DFT results

formula	symmetry	system	expt.	theory	remark	mean atomic volume [Å³ per atom]
beta-gallium(III) nitride	-	-	GaN (P63mc): volume 11.52 Å³/atom (diffraction)	PBE+rVV10L	-	11.7
C15 MgZn₂	-	-	MgZn2 (P63/mmc): volume 16.23 Å³/atom (diffraction)	DFT-PBEsol	-	15.9
Cu3PS2Se2	C2	-	-	DFT-r2SCAN	-	18.7
hexagonal MgLi₃	P6₃/mmc, #194	-	-	DFT-PBEsol	-	19.8
TaSbSe5	Cmcm	-	-	DFT-PBEsol	-	44.9
cubic PTO	-	-	PbTiO3 (P4mm): volume 12.66 Å³/atom (90 K, diffraction)	DFT-r2SCAN	-	12.2
trigonal NbWMo₂S₈	P3m1, #156	-1% (0001) biaxial strain	-	PBE+D3(BJ)	-	17.3
1T-SnSe2	P-3m1	+1.5% uniaxial strain along [11-20]	unstrained SnSe2 (P-3m1): volume 25.73 Å³/atom (diffraction)	revPBE+D3(BJ)	-	24.9
orthorhombic In₄NAs₃	Amm2, #38	-	-	DFT-PBEsol	-	24.6
germanium-III	-	-	volume 20.45 Å³/atom (diffraction)	GFN1-xTB (tight binding)	-	22.4
cubic CsOs₂O₆	Fd3̄m, #227	at p = 6 GPa	-	MACE-MPA-0 (machine-learned potential)	-	14.4
CuPt-ordered InP₀.₅As₀.₅	R3m, #160	uniaxial [0001] strain of -1%	-	GFN1-xTB (tight binding)	-	27.1
L12 GaNi₃	-	-	-	DFT-PBEsol	-	11.1
rhombohedral W₃Mn₂C	R32, #155	-	-	DFT-PBE	-	12.9
SrTaSbO6	F-43m	-	-	DFT-PBEsol	-	13.6
orthorhombic Nb₃HfO₈	Cmmm, #65	-	-	DFT-r2SCAN	-	12.1
trigonal ordered Cd₀.₅Zn₀.₅S	P3m1, #156	-	-	Stillinger-Weber (force field)	-	22.1
rhombohedral double perovskite Ba₂BiTaO₆	-	-	-	DFT-PBE	-	16.1
wurtzite lithium fluoride	-	+2% (0001) biaxial strain	unstrained LiF (Fm-3m): volume 8.17 Å³/atom (diffraction)	WC	-	10.1
monoclinic In₂GeSiO₇	Cm, #8	uniaxial [010] strain of -1%	-	DFT-PBEsol	-	12.4
InTe	Fm-3m	-	volume 29.22 Å³/atom (diffraction)	PET-OMat-S (machine-learned potential)	-	31.1
monoclinic HfNb₂TiO₈	Pm, #6	at p = 4 GPa	-	DFT-PBEsol	-	11.3
rhombohedral ordered In₁.₅Ga₀.₅O₃	R3, #146	-	-	SevenNet-l3i5+D3(BJ) (machine-learned potential)	-	12.2
hexagonal HfCo₆Ge₆	P6/mmm, #191	uniaxial [112̄0] strain of -1%	-	PET-OMat-S (machine-learned potential)	-	13.1
tetragonal Ba₂TiPbO₆	P4/mmm, #123	at p = 2.5 GPa	-	MACE-MPA-0 (machine-learned potential)	-	14.5
trigonal Ga₄Al₂P₃As₃	P3m1, #156	uniaxial [112̄0] strain of -1%	-	GFN1-xTB (tight binding)	-	22.5
4H-SiC	P63mc	started as P63mc (form 1)	SiC (24-layer polytype, R3m): volume 10.37 Å³/atom (diffraction)	r2SCAN+D3(BJ)	-	10.3
monoclinic La₂LuScO₆	Pm, #6	-	-	DFT-PBEsol	-	16.0
trigonal InGaAlP₃	P3m1, #156	+2% (0001) biaxial strain	-	PET-OMat-S (machine-learned potential)	-	23.3
monoclinic ordered Cd₀.₆₂₅Hg₀.₃₇₅Te	Pm, #6	Pm-type order, 33% pairs of dissimilar atoms	-	PET-OMat-S (machine-learned potential)	-	36.6
monoclinic WTiV₂O₈	Pm, #6	-	-	MACE-MPA-0 (machine-learned potential)	-	11.2
K2NCl	P-6m2	-	-	DFT-PBE	doubtful	30.2